- KTlS (space group P3m1): G0W0+BSE real part of the complex refractive index at 589 nm with excitonic effects 2.670
- Cd₂CuInS₄ (space group I4̄2m): r²SCAN hole effective mass (harmonic mean over directions) 0.393 m_0
- CoPdGe₄ (space group R3̄m), -1% equibiaxial strain in (0001): r²SCAN strain perpendicular to the (0001) plane 2.074 %
- B1 aluminum arsenide: PBEsol average volume per atom 18.1 A^3/atom; vs experiment: AlAs (F-43m): volume = 22.67 Å³/atom (diffraction)
- InCu₃ (space group P6̄m2): HSE06 average vF 10.97 10⁵ m/s
- NaLi₂Zr₃Rh₃Sn₃ (space group Imm2): HISS average volume per atom 16.8 A^3/atom
- AlAgZn (space group P6̄m2): AM05 DOS within ~0.2 eV of EF 0.402 states/eV per atom
- Ag₂HgSnS₂Te₂ (space group Fmm2): r²SCAN average volume per atom 29.1 A^3/atom